Relaxed structures from a DFT study of Bi on Ge's site in GeSe2 (I-42d)

They can include metastable forms and reference structures, such as a clean host or a free molecule. Learned potentials proposed many of the starting structures, and made any amorphous part.

A periodic cell (BiGe15Se32, charge +1), relaxed in r2SCAN+rVV10 with forces of up to 0.16 eV/Å left:
48
Lattice="-11.5864 0 0 0 -11.5864 0 -5.7932 -5.7932 9.6418" pbc="T T T"
Ge -11.591 -5.72 0.034
Ge -5.871 -0.108 0.062
Ge -5.759 -5.785 0.159
Se -4.468 -10.162 1.183
Se -9.885 -9.929 1.171
Se -1.383 -7.258 1.185
Se -7.272 -7.229 1.283
Se -10.152 -4.319 1.281
Se -7.297 -1.484 1.348
Se -1.445 -1.403 1.271
Se -4.361 -4.303 1.371
Ge -11.479 -8.711 2.34
Ge -5.852 -8.721 2.451
Ge -11.61 -2.85 2.455
Ge -5.849 -2.893 2.574
Se -13.038 -10.243 3.342
Se -4.311 -7.253 3.528
Se -10.106 -7.274 3.647
Se -10.151 -13.005 3.652
Se -13.049 -4.288 3.654
Se -4.373 -13.032 3.785
Se -7.159 -10.14 3.819
Se -7.275 -4.33 3.791
Ge -14.24 -8.617 4.51
Ge -14.494 -14.495 4.923
Ge -8.77 -14.449 4.918
Ge -8.706 -8.707 4.911
Se -12.713 -7.227 5.634
Se -4.28 -4.541 6.017
Se -13.028 -13.017 6.095
Se -7.314 -12.996 6.102
Se -10.179 -10.125 6.1
Se -4.083 -9.841 6.127
Se -7.355 -7.147 6.082
Se -10.281 -4.28 6.089
Ge -14.327 -6.134 6.929
Ge -8.737 -11.554 7.32
Ge -8.837 -5.729 7.278
Ge -14.354 -11.559 7.381
Se -15.792 -7.955 7.705
Se -15.979 -12.928 8.367
Se -13.281 -16.25 8.458
Se -7.462 -15.819 8.484
Se -7.28 -10.09 8.501
Se -10.191 -7.27 8.475
Se -10.14 -13.009 8.557
Se -12.969 -10.106 8.606
Bi -17.118 -5.869 9.333

A periodic cell (BiGe15Se32, charge -1), relaxed in r2SCAN+rVV10:
48
Lattice="-11.5864 0 0 0 -11.5864 0 -5.7932 -5.7932 9.6418" pbc="T T T"
Ge -5.785 -5.791 0.015
Ge -5.799 -0.012 0.021
Bi -11.58 -11.563 0.536
Se -9.709 -9.527 1.137
Se -7.281 -7.282 1.125
Se -4.308 -4.29 1.139
Se -1.874 -2.01 1.138
Se -1.365 -7.195 1.202
Se -10.227 -4.379 1.205
Se -7.222 -1.458 1.244
Se -4.389 -10.154 1.257
Ge -5.828 -8.655 2.407
Ge -11.32 -8.464 2.397
Ge -11.861 -3.102 2.399
Ge -5.775 -2.928 2.416
Se -12.831 -10.031 3.45
Se -10.332 -13.161 3.493
Se -4.281 -7.215 3.496
Se -7.294 -4.384 3.52
Se -4.418 -13.123 3.759
Se -7.18 -10.043 3.759
Se -10.118 -7.053 3.868
Se -13.061 -4.524 3.864
Ge -2.813 -8.681 4.67
Ge -8.763 -2.922 4.697
Ge -8.662 -8.591 4.916
Ge -14.521 -2.992 4.909
Se -7.324 -13.004 5.82
Se -4.257 -10.132 5.843
Se -13.039 -13.066 6.002
Se -10.142 -10.094 6.02
Se -13.029 -7.312 6.01
Se -10.139 -4.313 6.036
Se -4.369 -4.413 6.146
Se -7.218 -7.191 6.162
Ge -8.734 -11.634 7.14
Ge -14.444 -11.541 7.144
Ge -14.518 -5.924 7.279
Ge -8.653 -5.673 7.297
Se -15.941 -12.975 8.269
Se -7.226 -10.204 8.258
Se -13.023 -16.012 8.382
Se -10.141 -13.036 8.424
Se -13.028 -10.145 8.423
Se -10.123 -7.181 8.419
Se -7.271 -15.806 8.478
Se -15.877 -7.341 8.51
Ge -5.792 -11.583 9.539

A periodic cell (BiGe15Se32, atomic moments summing to 0.6 μB), relaxed in r2SCAN+rVV10 with forces of up to 0.11 eV/Å left:
48
Lattice="-11.5864 0 0 0 -11.5864 0 -5.7932 -5.7932 9.6418" pbc="T T T"
Ge -5.81 -11.582 0.005
Bi -11.652 -11.55 0.579
Se -1.801 -2.356 0.956
Se -9.812 -9.566 1.145
Se -7.31 -7.302 1.09
Se -4.378 -4.387 1.134
Se -4.397 -10.129 1.225
Se -1.379 -7.137 1.221
Se -10.111 -4.431 1.237
Se -7.212 -1.454 1.235
Ge -5.848 -8.65 2.384
Ge -11.388 -8.456 2.44
Ge -5.745 -2.9 2.392
Ge -11.753 -3.221 2.45
Se -10.352 -13.137 3.487
Se -12.859 -10.032 3.515
Se -4.3 -7.213 3.474
Se -4.194 -13.126 3.579
Se -7.217 -4.304 3.608
Se -7.221 -10.029 3.728
Se -10.138 -7.035 3.857
Se -13.002 -4.599 3.922
Ge -2.89 -8.686 4.692
Ge -8.747 -2.856 4.735
Ge -8.664 -8.553 4.904
Ge -14.458 -3.023 4.907
Se -7.308 -12.918 5.845
Se -4.332 -10.184 5.817
Se -13.025 -13.051 6.005
Se -10.137 -10.037 6.047
Se -10.119 -4.292 6.036
Se -13.116 -7.336 6.063
Se -7.2 -7.171 6.147
Se -4.391 -4.356 6.141
Ge -14.483 -11.566 7.122
Ge -8.718 -11.534 7.183
Ge -14.572 -5.889 7.302
Ge -8.645 -5.666 7.289
Se -15.978 -13.023 8.241
Se -7.094 -10.121 8.288
Se -13.056 -16 8.388
Se -10.084 -13.005 8.422
Se -13.09 -10.146 8.404
Se -10.134 -7.166 8.398
Se -7.276 -15.79 8.483
Se -15.916 -7.305 8.574
Ge -17.303 -11.606 9.585
Ge -11.643 -11.611 9.595

A periodic cell (BiGe15Se32, charge +1), relaxed in r2SCAN+rVV10 with forces of up to 0.19 eV/Å left:
48
Lattice="-11.5864 0 0 0 -11.5864 0 -5.7932 -5.7932 9.6418" pbc="T T T"
Ge -5.734 -11.584 0.018
Bi -11.63 -11.708 0.441
Se -7.242 -7.262 1.122
Se -4.356 -4.419 1.074
Se -4.317 -10.112 1.209
Se -9.966 -9.759 1.166
Se -1.473 -7.15 1.248
Se -10.417 -4.104 1.234
Se -7.17 -1.406 1.3
Se -2.224 -1.785 1.87
Ge -5.801 -3.027 2.3
Ge -5.779 -8.643 2.37
Ge -11.503 -8.505 2.431
Ge -11.908 -3.087 2.764
Se -3.992 -13.324 3.499
Se -12.912 -10.061 3.558
Se -7.225 -10.034 3.618
Se -4.302 -7.222 3.559
Se -7.22 -4.342 3.634
Se -10.345 -13.099 3.673
Se -10.097 -7.068 3.673
Se -12.979 -4.689 4.096
Ge -8.702 -14.449 4.794
Ge -2.917 -8.725 4.753
Ge -8.654 -8.568 4.818
Ge -14.374 -3.158 5.18
Se -4.382 -10.233 5.839
Se -7.241 -12.943 5.888
Se -10.127 -10.049 5.948
Se -13.077 -7.346 6.044
Se -13.045 -13.042 6.129
Se -7.195 -7.195 6.076
Se -10.077 -4.322 6.059
Se -4.432 -4.367 6.307
Ge -8.692 -11.501 7.135
Ge -14.55 -11.541 7.212
Ge -14.51 -5.928 7.334
Ge -8.624 -5.729 7.273
Se -10.085 -13.001 8.327
Se -13.033 -16.02 8.444
Se -7.196 -15.859 8.431
Se -13.075 -10.128 8.406
Se -7.244 -10.075 8.352
Se -10.09 -7.212 8.432
Se -15.971 -12.937 8.485
Se -15.779 -7.426 8.555
Ge -11.62 -11.633 9.524
Ge -5.881 -11.51 9.64

A periodic cell (BiGe15Se32, charge +1), relaxed in r2SCAN+rVV10 with forces of up to 0.13 eV/Å left:
48
Lattice="-11.5864 0 0 0 -11.5864 0 -5.7932 -5.7932 9.6418" pbc="T T T"
Ge -5.766 -11.503 0.037
Ge -0.003 -5.867 0.006
Ge -5.856 -5.819 0.113
Se -7.195 -1.447 1.147
Se -10.2 -4.343 1.166
Se -4.358 -4.348 1.218
Se -1.642 -1.58 1.233
Se -10.068 -10.118 1.302
Se -4.335 -10.148 1.339
Se -7.261 -7.302 1.317
Se -1.423 -7.283 1.261
Ge -11.694 -2.93 2.346
Ge -5.774 -2.865 2.401
Ge -11.54 -8.708 2.467
Ge -5.766 -8.682 2.532
Se -10.197 -12.994 3.414
Se -7.258 -4.343 3.537
Se -13.007 -10.159 3.634
Se -13.116 -4.376 3.582
Se -4.427 -13.05 3.744
Se -10.134 -7.254 3.689
Se -4.302 -7.257 3.72
Se -7.222 -10.113 3.77
Ge -8.906 -2.99 4.542
Ge -2.913 -2.922 4.844
Ge -14.425 -8.724 4.88
Ge -8.687 -8.65 4.925
Se -10.426 -4.34 5.697
Se -13.035 -13.087 6.045
Se -4.31 -10.178 6.042
Se -4.277 -4.455 6.039
Se -7.476 -13.327 6.143
Se -10.148 -10.173 6.059
Se -12.924 -7.322 6.065
Se -7.304 -7.059 6.057
Ge -8.834 -5.468 6.981
Ge -14.483 -11.645 7.245
Ge -14.361 -5.849 7.232
Ge -8.811 -11.603 7.367
Se -7.375 -15.224 7.753
Se -12.98 -15.907 8.414
Se -15.935 -13.096 8.443
Se -7.209 -10.219 8.381
Se -13.058 -10.212 8.48
Se -15.704 -7.329 8.483
Se -9.921 -6.954 8.468
Se -10.181 -13.071 8.593
Bi -5.995 -5.669 9.39

A periodic cell (BiGe15Se32, atomic moments summing to 0.6 μB), relaxed in r2SCAN+rVV10 with forces of up to 0.10 eV/Å left:
48
Lattice="-11.5864 0 0 0 -11.5864 0 -5.7932 -5.7932 9.6418" pbc="T T T"
Ge -5.824 -11.593 0.038
Bi -11.591 -11.565 0.179
Se -7.253 -7.262 1.19
Se -1.424 -7.214 1.202
Se -10.223 -4.371 1.203
Se -4.39 -4.334 1.208
Se -1.763 -1.804 1.244
Se -7.265 -1.455 1.239
Se -4.39 -10.158 1.256
Se -9.863 -9.716 1.25
Ge -5.805 -8.665 2.435
Ge -11.481 -8.535 2.447
Ge -11.756 -3.037 2.433
Ge -5.845 -2.924 2.44
Se -10.305 -13.085 3.53
Se -12.926 -10.108 3.508
Se -4.296 -7.236 3.571
Se -7.341 -4.363 3.582
Se -4.436 -13.103 3.725
Se -7.208 -10.077 3.717
Se -13.123 -4.464 3.731
Se -10.119 -7.116 3.761
Ge -14.423 -8.709 4.727
Ge -8.793 -2.888 4.743
Ge -8.696 -8.638 4.883
Ge -2.952 -2.955 4.886
Se -7.343 -13.001 5.899
Se -4.298 -10.138 5.918
Se -13.064 -13.059 6.014
Se -10.175 -10.111 6.015
Se -12.977 -7.293 5.952
Se -10.237 -4.301 5.989
Se -7.28 -7.195 6.114
Se -4.365 -4.421 6.098
Ge -14.483 -11.575 7.188
Ge -8.757 -11.603 7.184
Ge -14.452 -5.901 7.191
Ge -8.766 -5.704 7.211
Se -7.381 -15.762 8.32
Se -7.256 -10.178 8.328
Se -15.831 -7.404 8.337
Se -13.076 -16.003 8.432
Se -15.955 -13.013 8.352
Se -13.062 -10.147 8.436
Se -10.148 -7.191 8.446
Se -10.155 -13.035 8.451
Ge -11.611 -11.586 9.639
Ge -5.82 -11.591 9.574

A periodic cell (BiGe15Se32, atomic moments summing to 0.7 μB), relaxed in r2SCAN+rVV10:
48
Lattice="-11.5864 0 0 0 -11.5864 0 -5.7932 -5.7932 9.6418" pbc="T T T"
Bi -11.552 -11.528 0.043
Ge -5.791 -5.821 -0.001
Ge -5.8 -11.597 0.072
Se -7.224 -7.297 1.185
Se -1.355 -7.276 1.203
Se -10.175 -4.352 1.198
Se -4.365 -4.34 1.187
Se -4.354 -10.18 1.306
Se -1.651 -1.665 1.295
Se -7.244 -1.47 1.258
Se -9.835 -9.888 1.384
Ge -11.692 -3.006 2.435
Ge -5.819 -2.948 2.442
Ge -5.766 -8.667 2.455
Ge -11.429 -8.584 2.478
Se -12.93 -10.095 3.542
Se -10.232 -13.092 3.555
Se -4.28 -7.22 3.602
Se -7.286 -4.386 3.621
Se -4.394 -13.122 3.708
Se -7.19 -10.066 3.739
Se -13.083 -4.462 3.688
Se -10.085 -7.119 3.768
Ge -14.411 -8.699 4.761
Ge -8.741 -2.901 4.767
Ge -8.673 -8.627 4.919
Ge -14.498 -2.974 4.872
Se -7.297 -12.985 5.909
Se -4.27 -10.167 5.937
Se -13.024 -13.087 6.01
Se -12.915 -7.308 5.95
Se -10.225 -4.306 5.968
Se -10.144 -10.096 6.064
Se -4.292 -4.458 6.106
Se -7.266 -7.172 6.151
Ge -14.456 -11.62 7.194
Ge -8.712 -11.597 7.211
Ge -14.369 -5.925 7.203
Ge -8.774 -5.688 7.234
Se -7.46 -15.68 8.326
Se -15.74 -7.449 8.329
Se -10.119 -13.053 8.448
Se -15.929 -13.043 8.382
Se -13.041 -10.179 8.434
Se -7.242 -10.171 8.4
Se -13.037 -15.998 8.456
Se -10.116 -7.192 8.489
Ge -5.777 -11.598 9.599

A periodic cell (BiGe15Se32, charge +1), relaxed in r2SCAN+rVV10 with forces of up to 0.11 eV/Å left:
48
Lattice="-11.5864 0 0 0 -11.5864 0 -5.7932 -5.7932 9.6418" pbc="T T T"
Ge -11.345 -5.91 0.056
Bi -11.842 -11.549 0.506
Se -1.722 -2.818 0.678
Se -4.471 -4.453 1.145
Se -4.409 -10.061 1.198
Se -9.984 -9.752 1.237
Se -7.363 -7.296 1.158
Se -1.372 -7.126 1.24
Se -7.207 -1.389 1.218
Se -9.904 -4.549 1.313
Ge -5.713 -2.816 2.345
Ge -5.866 -8.64 2.408
Ge -11.612 -3.375 2.421
Ge -11.478 -8.51 2.52
Se -3.929 -13.134 3.33
Se -10.354 -13.13 3.377
Se -12.962 -10.042 3.592
Se -4.376 -7.2 3.565
Se -7.277 -10.041 3.69
Se -7.133 -4.133 3.715
Se -10.172 -7.073 3.864
Se -12.928 -4.65 3.921
Ge -8.745 -14.31 4.768
Ge -2.994 -8.701 4.759
Ge -14.382 -3.034 4.833
Ge -8.658 -8.547 4.903
Se -4.396 -10.305 5.807
Se -12.992 -13.078 6.004
Se -7.318 -12.793 5.963
Se -4.364 -4.346 6.027
Se -10.124 -4.198 6.001
Se -10.151 -9.97 6.12
Se -13.188 -7.377 6.118
Se -7.218 -7.113 6.105
Ge -14.494 -11.629 7.098
Ge -8.663 -5.594 7.243
Ge -8.781 -11.453 7.287
Ge -14.582 -5.829 7.304
Se -15.977 -13.105 8.236
Se -13.051 -15.935 8.361
Se -7.248 -15.708 8.37
Se -13.133 -10.168 8.37
Se -6.853 -10.007 8.431
Se -10.113 -7.1 8.394
Se -10.109 -12.973 8.47
Se -15.954 -7.209 8.589
Ge -11.605 -17.313 9.615
Ge -11.75 -11.63 9.604

A periodic cell (BiGe31Se64, charge +1), relaxed in r2SCAN+rVV10:
96
Lattice="0 -11.5864 -9.6418 -11.5864 0 -9.6418 11.5864 0 -9.6418" pbc="T T T"
Se -1.413 -10.08 -25.288
Se -4.373 -10.191 -22.931
Se 1.486 -10.069 -22.881
Se -1.456 -7.27 -22.917
Ge 2.906 -11.572 -21.713
Se -4.302 -7.278 -20.584
Se 1.457 -7.173 -20.563
Se -7.496 -10.449 -20.508
Se -1.501 -10.184 -20.53
Se 4.341 -10.13 -20.495
Se -1.397 -4.337 -20.547
Ge 5.827 -11.559 -19.332
Ge 0.021 -5.763 -19.29
Se -4.405 -10.174 -18.171
Se 1.417 -10.12 -18.15
Se -7.251 -7.339 -18.232
Se -4.306 -4.443 -18.237
Se 7.249 -10.133 -18.08
Se -1.428 -7.236 -18.143
Se 4.375 -7.223 -18.073
Se 1.447 -4.332 -18.057
Se -1.469 -1.454 -17.989
Se -10.024 -9.895 -17.891
Ge -5.811 -8.708 -16.943
Ge -0.022 -8.703 -16.914
Ge 5.796 -8.695 -16.882
Ge -0.04 -2.933 -16.841
Ge 5.793 -2.942 -16.84
Se -7.214 -4.449 -15.935
Se 4.315 -10.154 -15.763
Se -4.359 -7.24 -15.785
Se -4.282 -1.556 -15.816
Se -1.506 -10.127 -15.745
Se -1.43 -4.43 -15.65
Se 1.426 -1.484 -15.661
Se -7.226 -10.074 -15.619
Se 1.407 -7.309 -15.632
Se 7.216 -7.26 -15.648
Se -10.111 -7.109 -15.557
Se 4.346 -4.368 -15.625
Ge 2.871 -8.779 -14.489
Ge -2.943 -8.676 -14.535
Ge 8.659 -8.709 -14.456
Ge -2.896 -2.974 -14.506
Ge 2.892 -2.905 -14.456
Ge -8.666 -8.611 -14.431
Se -6.935 -1.462 -13.674
Se 1.5 -10.383 -13.357
Se -4.389 -10.106 -13.325
Se 4.296 -7.352 -13.253
Se -1.499 -7.239 -13.33
Se -7.197 -7.111 -13.292
Se -4.378 -4.36 -13.288
Se 1.444 -4.367 -13.283
Se 7.29 -4.322 -13.273
Se -1.492 -1.483 -13.31
Se 4.336 -1.444 -13.269
Se -9.904 -4.003 -13.15
Ge -8.544 -0.337 -12.388
Ge -2.918 -11.51 -12.11
Ge 2.861 -5.851 -12.107
Ge -2.928 -5.811 -12.096
Ge 8.722 -5.789 -12.09
Ge -2.934 -0.053 -12.089
Ge -8.563 -5.753 -11.947
Se -9.971 -2.134 -11.515
Se -1.559 -10.038 -10.867
Se -4.341 -7.252 -10.858
Se 1.395 -7.278 -10.911
Se -1.475 -4.375 -10.904
Se 4.344 -4.425 -10.935
Se -4.385 -1.508 -10.892
Se 1.438 -1.43 -10.899
Se 7.257 -1.4 -10.917
Se -7.166 -4.305 -10.735
Ge 5.794 -5.877 -9.759
Bi -11.302 -0.071 -9.816
Ge -0.038 -5.826 -9.703
Ge -5.83 -0.091 -9.67
Ge -0.018 -0.006 -9.69
Ge -5.721 -5.806 -9.595
Se 1.426 -4.362 -8.552
Se 4.406 -1.491 -8.548
Se -1.45 -1.446 -8.458
Se -1.465 -7.199 -8.407
Se -4.304 -4.346 -8.392
Se -7.245 -1.489 -8.389
Ge 5.872 -2.969 -7.424
Ge 0.003 -2.929 -7.322
Ge 0.001 -8.555 -7.135
Se 1.497 -1.462 -6.184
Se -1.372 -4.325 -5.991
Se -4.337 -1.469 -6.05
Ge 3.12 -2.83 -5.161
Ge -2.866 -2.876 -4.841
Se -1.466 -1.36 -3.675

A periodic cell (BiGe31Se64, charge -1), relaxed in r2SCAN+rVV10:
96
Lattice="0 -11.5864 -9.6418 -11.5864 0 -9.6418 11.5864 0 -9.6418" pbc="T T T"
Se -1.216 -10.087 -25.445
Ge -2.796 -8.78 -24.22
Se -4.273 -10.183 -23.003
Se -1.446 -7.305 -22.959
Se 1.484 -10.089 -22.88
Ge 2.887 -11.573 -21.698
Ge 2.913 -5.768 -21.614
Se -7.205 -10.136 -20.56
Se -1.48 -4.458 -20.582
Se -1.453 -10.153 -20.497
Se -4.407 -7.272 -20.547
Se 1.447 -7.258 -20.499
Se 4.335 -10.174 -20.447
Ge -5.792 -11.534 -19.278
Ge -0.054 -5.866 -19.307
Ge 5.79 -5.794 -19.215
Bi -0.004 -0.003 -18.777
Se -9.73 -9.541 -18.166
Se -1.861 -2.054 -18.165
Se 7.221 -10.201 -18.056
Se -4.376 -10.087 -18.055
Se 1.417 -10.145 -18.063
Se -7.288 -7.264 -18.145
Se -1.499 -7.316 -18.116
Se -4.306 -4.326 -18.147
Se 4.352 -7.252 -18.023
Se 1.31 -4.449 -18.01
Ge -0.044 -8.709 -16.866
Ge 5.783 -8.741 -16.867
Ge -5.83 -8.635 -16.866
Ge -11.309 -8.493 -16.855
Ge -0.28 -3.101 -16.855
Ge -5.764 -2.957 -16.866
Se 1.209 -1.504 -15.804
Se 1.413 -7.273 -15.671
Se 7.3 -7.331 -15.719
Se -4.351 -7.205 -15.684
Se -7.246 -4.386 -15.687
Se 4.281 -4.259 -15.723
Se -1.49 -10.12 -15.636
Se 4.322 -10.149 -15.648
Se -7.187 -10.052 -15.549
Se -4.407 -1.539 -15.549
Se -10.114 -7.066 -15.388
Se -1.48 -4.525 -15.389
Ge 2.794 -2.81 -14.58
Ge 2.864 -8.703 -14.454
Ge -2.967 -8.688 -14.446
Ge -8.636 -8.597 -14.369
Ge -2.955 -2.992 -14.37
Ge -8.626 -2.903 -14.447
Se 4.268 -1.403 -13.367
Se -4.389 -10.187 -13.3
Se 4.323 -7.202 -13.338
Se 7.26 -4.386 -13.332
Se 1.444 -4.283 -13.316
Se -7.205 -1.401 -13.303
Se 1.46 -10.136 -13.202
Se -1.517 -7.299 -13.187
Se -10.078 -4.291 -13.187
Se -1.489 -1.499 -13.241
Se -7.184 -7.221 -13.098
Se -4.407 -4.367 -13.096
Ge 8.656 -5.889 -12.132
Ge 2.926 -5.705 -12.133
Ge -2.892 -0.018 -12.056
Ge -2.9 -11.546 -12.029
Ge -2.921 -5.824 -11.971
Ge -8.692 -0.047 -12.026
Se 1.468 -7.136 -10.951
Se -1.456 -4.335 -10.852
Se 4.395 -4.319 -10.9
Se 7.195 -1.452 -10.922
Se 1.445 -1.438 -10.862
Se -1.52 -10.096 -10.842
Se -10.079 -1.496 -10.845
Se -4.345 -1.415 -10.81
Se -4.316 -7.258 -10.705
Se -7.283 -4.333 -10.701
Ge 0.049 -5.729 -9.668
Ge 5.79 -5.796 -9.646
Ge 5.787 -0.054 -9.635
Ge -0.002 -0.003 -9.647
Se 1.494 -4.276 -8.479
Se -1.314 -7.145 -8.368
Se -4.355 -4.335 -8.386
Se 4.37 -1.499 -8.41
Se -7.223 -1.384 -8.409
Se -1.421 -1.447 -8.421
Ge 0.038 -2.887 -7.226
Ge -5.785 -2.85 -7.225
Se -1.421 -4.322 -6.033
Se 1.48 -1.473 -5.993
Se -4.324 -1.444 -6.005
Ge -2.866 -2.89 -4.811
Se -1.462 -1.453 -3.564

A periodic cell (BiGe31Se64, atomic moments summing to 0.7 μB), relaxed in r2SCAN+rVV10:
96
Lattice="0 -11.5864 -9.6418 -11.5864 0 -9.6418 11.5864 0 -9.6418" pbc="T T T"
Bi 0.016 -11.564 -28.865
Se -1.348 -10.078 -25.305
Ge -2.871 -8.703 -24.11
Se -4.318 -10.154 -22.921
Se 1.488 -10.109 -22.896
Se -1.458 -7.247 -22.889
Ge 2.904 -11.572 -21.685
Se -7.227 -10.18 -20.503
Se -1.441 -10.156 -20.497
Se -4.349 -7.231 -20.508
Se 1.47 -7.22 -20.48
Se -1.434 -4.366 -20.499
Se 4.336 -10.145 -20.447
Ge -5.772 -11.575 -19.262
Ge 0 -5.806 -19.277
Ge 5.81 -5.782 -19.225
Se -4.353 -10.114 -18.056
Se 1.432 -10.142 -18.057
Se -1.442 -7.257 -18.087
Se -7.246 -7.245 -18.135
Se -4.342 -4.333 -18.132
Se 7.228 -10.153 -18.042
Se 4.365 -7.232 -18.036
Se 1.399 -4.355 -18.039
Se -9.903 -9.867 -17.891
Se -1.653 -1.684 -17.909
Ge -0.011 -8.693 -16.858
Ge -5.797 -8.643 -16.888
Ge -5.79 -2.933 -16.889
Ge 5.804 -8.687 -16.843
Ge -11.477 -8.554 -16.768
Ge -0.09 -3.006 -16.778
Ge 5.803 -2.883 -16.846
Se 4.344 -10.125 -15.663
Se -4.337 -7.187 -15.726
Se -7.249 -4.394 -15.729
Se 4.341 -4.319 -15.657
Se 1.367 -1.49 -15.665
Se -7.223 -10.062 -15.636
Se -1.467 -10.117 -15.65
Se 1.433 -7.257 -15.645
Se 7.259 -7.251 -15.645
Se -4.354 -1.518 -15.646
Se -10.118 -7.11 -15.474
Se -1.458 -4.458 -15.504
Ge -2.948 -8.661 -14.5
Ge 2.887 -8.7 -14.455
Ge -8.627 -2.916 -14.494
Ge 2.887 -2.871 -14.473
Ge -8.645 -8.62 -14.395
Ge -2.925 -2.956 -14.41
Se -4.439 -10.126 -13.389
Se -7.135 -1.448 -13.387
Se 1.5 -10.197 -13.252
Se -1.508 -7.24 -13.256
Se 4.329 -7.238 -13.273
Se 1.465 -4.327 -13.262
Se 7.261 -4.336 -13.264
Se -1.474 -1.467 -13.266
Se 4.33 -1.421 -13.279
Se -7.184 -7.228 -13.162
Se -10.062 -4.33 -13.239
Se -4.385 -4.343 -13.167
Ge -2.989 -11.502 -12.115
Ge 2.896 -5.786 -12.068
Ge 8.691 -5.793 -12.058
Ge -8.589 -0.072 -12.12
Ge -2.892 -0.009 -12.053
Ge -8.646 -5.773 -12
Ge -2.922 -5.802 -12.01
Se -1.639 -9.95 -11
Se -9.947 -1.619 -11.007
Se 1.434 -7.214 -10.872
Se 4.34 -4.345 -10.866
Se 1.446 -1.429 -10.858
Se 7.236 -1.398 -10.86
Se -4.321 -7.241 -10.755
Se -1.459 -4.35 -10.845
Se -4.331 -1.433 -10.822
Se -7.246 -4.331 -10.748
Ge 5.79 -5.787 -9.67
Ge 0.008 -5.771 -9.645
Ge 0.002 -0.001 -9.634
Ge 5.786 -0.003 -9.614
Se 1.449 -4.321 -8.453
Se -1.387 -7.216 -8.394
Se -4.333 -4.332 -8.392
Se 4.354 -1.457 -8.411
Se -7.214 -1.411 -8.388
Se -1.427 -1.445 -8.412
Ge 0.015 -2.895 -7.214
Se -1.428 -4.328 -5.995
Se 1.469 -1.471 -6.002
Se -4.328 -1.447 -6.015
Ge -2.878 -2.88 -4.805
Se -1.493 -1.373 -3.61

A periodic cell (BiGe15Se32, charge +1), relaxed in r2SCAN+rVV10:
48
Lattice="-11.5864 0 0 0 -11.5864 0 -5.7932 -5.7932 9.6418" pbc="T T T"
Se -7.226 -7.257 1.135
Se -1.33 -7.336 1.134
Se -4.372 -10.175 1.197
Se -10.12 -4.375 1.186
Se -4.34 -4.333 1.18
Se -7.239 -1.465 1.211
Se -1.531 -1.591 1.254
Se -9.84 -10.074 1.457
Ge -5.788 -8.675 2.36
Ge -11.583 -2.979 2.415
Ge -5.799 -2.922 2.405
Ge -11.445 -8.623 2.462
Se -12.94 -10.143 3.51
Se -7.307 -10.092 3.535
Se -10.178 -13.078 3.599
Se -4.346 -13.073 3.614
Se -4.309 -7.271 3.566
Se -13.053 -4.403 3.596
Se -7.248 -4.36 3.61
Se -10.081 -7.143 3.69
Ge -2.83 -8.726 4.71
Ge -8.692 -2.901 4.789
Ge -2.889 -2.924 4.799
Ge -8.679 -8.649 4.851
Se -12.931 -7.297 5.875
Se -13.021 -13.051 5.966
Se -7.244 -13.013 5.963
Se -10.121 -10.124 6.012
Se -4.271 -10.104 5.99
Se -4.283 -4.447 5.973
Se -10.193 -4.3 5.992
Se -7.237 -7.208 6.053
Ge -14.371 -5.895 7.104
Ge -14.444 -11.605 7.182
Ge -8.678 -11.586 7.202
Ge -8.763 -5.776 7.166
Se -7.405 -15.757 8.245
Se -15.812 -7.423 8.215
Se -13.055 -16.006 8.402
Se -15.911 -13.037 8.366
Se -10.112 -13.02 8.423
Se -13.019 -10.158 8.396
Se -7.216 -10.158 8.407
Se -10.1 -7.243 8.447
Bi -17.306 -17.306 9.606
Ge -17.338 -11.599 9.589
Ge -11.567 -11.575 9.617
Ge -11.595 -5.829 9.628
